Simulation summary

According to r²SCAN, Mn$_4$Co$_8$Pb$_3$Sb (Pm$\bar{3}$m) has a formation energy from the elements of 0.07 eV per atom.
At the GGA-PBEsol level, RbNbI2Cl4 (P-1) shows a V/N of 32.9 Å3/atom.
According to WC, Cr substituting for Zn in Zn2SiO4 (I-42d) (1 in 12) has a total spin magnetic moment of the cell of 4 Bohr magnetons and a max. atomic spin moment m$_s$ of 3.653 Bohr magnetons.
At the rVV10 level, a 2D form of SnB$_2$O$_3$F$_2$ (P31m) (1L) shows a calculated VBM–CBM gap of 3.99 eV. As measured, bulk SnB2O3F2 (P31m) has a band gap of 5.1 eV (powder, UV-vis reflectance).